Computed values

RhPdAgIn in #216 | DFT-PBEsol | density of states within about 0.2 eV of the Fermi level 0.215 states/eV per atom | mean Fermi velocity 8.397 10⁵ m/s | shear modulus (Hill average) 55.03 GPa | Young's modulus (Hill average) 148.7 GPa | elastic constant C11 197.7 GPa | elastic constant C12 151.3 GPa
Zr2Co2Al in #71, (1 0 0) surface plane, 6.0 Å thin film | DFT-HSE06 | density of states within about 0.2 eV of the Fermi level 0.721 states/eV per atom
Sc2TiAs3 in I4/mmm, (110) surface, 10.6 Å film | WC | density of states within about 0.2 eV of the Fermi level 0.393 states/eV per atom
PdAuSnBi in #156, (11-20) surface plane, 8.6 Å thin film | DFT-r2SCAN | density of states within about 0.2 eV of the Fermi level 0.475 states/eV per atom
BaScZn2 in #123, (1 1 0) surface plane, 7.5 Å thin film | EV93 | density of states within about 0.2 eV of the Fermi level 1.055 states/eV per atom
Hf4C2AsTe in #187, (11-20) surface plane, 6.9 Å thin film | DFT-HSE06 | density of states within about 0.2 eV of the Fermi level 0.347 states/eV per atom
Sr2Pd4As3 in #119, (1 0 0) surface plane, 6.4 Å thin film | SCAN+rVV10 (remark: doubtful) | density of states within about 0.2 eV of the Fermi level 0.455 states/eV per atom
HfZrTi2As2 in #107 | HISS | density of states within about 0.2 eV of the Fermi level 0.372 states/eV per atom
CoIn8 in P-62m, (10-10) surface, 13.5 Å film | DFT (LDA) | density of states within about 0.2 eV of the Fermi level 0.583 states/eV per atom
Ag4Zn5 in I4/mmm, (100) surface, 16.5 Å film | DFT (LDA) | density of states within about 0.2 eV of the Fermi level 0.293 states/eV per atom
β-Co | DFT-HSE06 | density of states within about 0.2 eV of the Fermi level 0.429 states/eV per atom | spin polarisation near the Fermi level -53.68 % | largest spin moment on one atom 1.988 μB [observed: Co (cubic close-packed (fcc), nanocrystalline, Fm-3m): ordered moment = 1.8 μB (film, 21.6 nm, for Co, 300 K, SQUID magnetometry)]
HfAuN in #59, (1 0 0) surface plane, 9.2 Å thin film | DFT-HSE06 | density of states within about 0.2 eV of the Fermi level 0.170 states/eV per atom
Au3Cu2 in #12, (0 0 1) surface plane, 4.5 Å thin film | DFT-HSE06 (remark: doubtful: the k-mesh, or the interpolation on it, may be too coarse) | density of states within about 0.2 eV of the Fermi level 0.209 states/eV per atom
Mg3AuZn2 in #123, (1 1 0) surface plane, 4.7 Å thin film | WC (remark: doubtful) | density of states within about 0.2 eV of the Fermi level 0.407 states/eV per atom
Co2Ni3 in #139 | DFT-r2SCAN | density of states within about 0.2 eV of the Fermi level 0.779 states/eV per atom | spin polarisation near the Fermi level -62.57 % | largest spin moment on one atom 1.976 μB
Mg2Ir2Si in #127, (1 0 0) surface plane, 6.1 Å thin film | r²SCAN+SOC | density of states within about 0.2 eV of the Fermi level 0.517 states/eV per atom
Co3Si in Cmcm, (010) surface, 11.0 Å film | BEEF-vdW | density of states within about 0.2 eV of the Fermi level 0.902 states/eV per atom | spin polarisation near the Fermi level -39.15 % | largest spin moment on one atom 1.768 μB
IrCoCuAl, (110) film, about 8 Å thick, with Ga for the outermost Al | DFT-HSE06 | density of states within about 0.2 eV of the Fermi level 0.360 states/eV per atom | spin polarisation near the Fermi level -1.83 % | largest spin moment on one atom 2.061 μB
WMoGe4 in Cmmm, (010) surface, 4.1 Å film | DFT (LDA) | density of states within about 0.2 eV of the Fermi level 1.211 states/eV per atom
PdPtGe in #186, (10-10) surface plane, 10.6 Å thin film | DFT-PBEsol | density of states within about 0.2 eV of the Fermi level 0.489 states/eV per atom
Ta2Nb2C3, (11-20) film, about 8 Å thick (on the ordered crystal's own axes), with Ti for the outermost Ta | DFT-r2SCAN | density of states within about 0.2 eV of the Fermi level 0.541 states/eV per atom
TaNb2Mo3 in #38, (0 1 0) surface plane, 9.6 Å thin film | DFT-r2SCAN | density of states within about 0.2 eV of the Fermi level 0.979 states/eV per atom
Ir6Al2B in #225 | vdW-DF-cx | density of states within about 0.2 eV of the Fermi level 0.594 states/eV per atom
Fe3As in P63/mmc, (10-10) surface, 13.0 Å film | DFT (LDA) | density of states within about 0.2 eV of the Fermi level 1.000 states/eV per atom | spin polarisation near the Fermi level -5.00 % | largest spin moment on one atom 2.326 μB